Simulation summary

Task: estimate the DFT (LDA) result for CsCrSb2S7 (C2) (spins parallel) (remark: doubtful: the cell isn't fully relaxed).
Answer: largest spin moment on one atom 2.719 μB

Task: estimate the LDA+SOC result for CrSrF6 (No. 166).
Answer: largest spin moment on one atom 1.868 μB and largest orbital moment on one atom, in size 0.148 μB

Q: What does revTPSS give for MnRbCsCl4Br2 (No. 119) (using the CsKMnCl4Br2 cell parameters)?
A: The largest spin moment on one atom is 2.936 μB.

Q: What does PBEsol+SOC give for C10H12Br2CuN4O2 (No. 2)?
A: The largest spin moment on one atom is 0.459 μB and the largest orbital moment on one atom, in size is 0.012 μB.

Task: estimate the DFT-HSE06 result for K2NiF4-type dirubidium manganese tetrafluoride.
Answer: largest spin moment on one atom 4.644 μB

Q: What does DFT-PBEsol give for Fe2Sr2NaN3 (No. 15) (-3% axial strain in the [100] direction)?
A: The largest spin moment on one atom is 1.865 μB, the energy relative to the unstrained cell is 2.489 meV/atom and the uniaxial stress, positive in tension is -1.640 GPa.

Q: What does BEEF-vdW give for Mn2Sr2OSe2F2 (No. 139) (opposite spins on successive (101) layers)?
A: The largest spin moment on one atom is 4.172 μB.

Q: What does DFT-HSE06 give for Hf3CrSe8 (P-3m1)?
A: The largest spin moment on one atom is 3.084 μB.

Task: estimate the vdW-DF-cx result for AlMoOF2 (No. 123) (using the MoInOF2 cell parameters) (remark: doubtful).
Answer: largest spin moment on one atom 0.000 μB

Task: estimate the DFT-PBEsol result for FeLaKCl6 (No. 149).
Answer: largest spin moment on one atom 3.480 μB

Task: estimate the PBEsol+SOC result for MoHfSr2O6 (No. 225) (using the Ba2HfMoO6 cell parameters).
Answer: largest spin moment on one atom 1.334 μB and largest orbital moment on one atom, in size 0.090 μB

Task: estimate the optB86b-vdW result for IrPt9Mg2 (No. 123) (remark: doubtful).
Answer: largest spin moment on one atom 0.516 μB

Task: estimate the r2SCAN-L result for IrSr3O6 (No. 225).
Answer: largest spin moment on one atom 1.542 μB

Q: What does DFT-r2SCAN give for TiAl2MnO6 (No. 146) ((0001) biaxial strain, ε_∥ = +1%, ε_⊥ = 0) (remark: not the ground state)?
A: The largest spin moment on one atom is 4.245 μB, the energy relative to the unstrained cell is 3.358 meV/atom and the mean in-plane stress, positive in tension is 5.552 GPa.

Q: What does PBE0-1/3 give for MnCu4Si2S7 (No. 5)?
A: The largest spin moment on one atom is 4.514 μB.

Task: estimate the HSEsol result for 3C-barium ruthenium trioxide (under an applied pressure of 12 GPa).
Answer: largest spin moment on one atom 1.332 μB

Q: What does rev-vdW-DF2 give for H4MnO2F2 (No. 12)?
A: The largest spin moment on one atom is 4.549 μB and the median energy of the optical transitions is 12.24 eV.

Q: What does rMGGAC give for PtPdMnO6 (No. 162) (remark: not the ground state)?
A: The largest spin moment on one atom is 3.093 μB.

Task: estimate the DFT (LDA) result for Ca3CoO (Pm-3m) (spins 120° spiral).
Answer: largest spin moment on one atom 1.098 μB and energy relative to the parallel start 23.25 meV per Co atom

Task: estimate the DFT-r2SCAN result for Mn3B7O13Br (F-43c) (spins parallel).
Answer: largest spin moment on one atom 4.173 μB

Task: estimate the LDA+U result for Ba2UMnS6 (Fm-3m) (+1.5% uniaxial strain along [110], other dimensions held).
Answer: largest spin moment on one atom 4.140 μB

Q: What does TASK give for wolframite-type nickel(II) molybdate (No. 13)?
A: The largest spin moment on one atom is 1.722 μB.
In the lab, NiMoO4 (C2/m) shows an ordered moment of 1.62 μB (for Ni, 1.5 K, neutron powder diffraction).

Task: estimate the WC result for CsRbNiF5 (Imm2).
Answer: largest spin moment on one atom 0.752 μB

Q: What does DFT-r2SCAN give for rambergite (manganese monosulfide) (under an applied pressure of 0.5 GPa) (remark: not the ground state)?
A: The largest spin moment on one atom is 4.375 μB.
Experimentally, MnS (wurtzite, P63mc) at ambient pressure has an ordered moment of 5 μB (for Mn).

Task: estimate the MGGAC result for ZnRhCa2O6 (No. 12) (under an applied pressure of 5 GPa).
Answer: largest spin moment on one atom 1.532 μB

Q: What does PBEsol+U give for V2MnBaK2O8 (No. 164) (ε_biax = -2% in the (11-20) plane)?
A: The largest spin moment on one atom is 4.547 μB.

Task: estimate the HSEsol result for strontium nickel tungstate (No. 87) (+1% axial strain in the [001] direction).
Answer: largest spin moment on one atom 1.727 μB
As measured, Sr2NiWO6 (I4/m) has an ordered moment of 1.9 μB (for Ni, give or take 0.2, at 1.5 K, by neutron diffraction, on a powder).

Task: estimate the PBE0 result for Mn3FeGe2F12 (C2) (on the lattice of Mn3FeSn2F12).
Answer: largest spin moment on one atom 4.370 μB

Task: estimate the DFT-HSE06 result for chromium monoxide (No. 131) ((001) biaxial strain, ε_∥ = -2.4%, ε_⊥ = 0).
Answer: largest spin moment on one atom 3.374 μB

Q: What does DFT-PBEsol give for CmO2 (No. 225) ((111) biaxial strain, ε_∥ = -1.5%, ε_⊥ = 0)?
A: The largest spin moment on one atom is 6.011 μB, the energy relative to the unstrained cell is 8.355 meV/atom and the mean in-plane stress, positive in tension is -6.732 GPa.

Task: estimate the LAK result for MoNa3O4 (No. 121).
Answer: largest spin moment on one atom 0.671 μB

Task: estimate the rMS-RPBEl result for MoZrHfO6 (No. 8).
Answer: largest spin moment on one atom 1.742 μB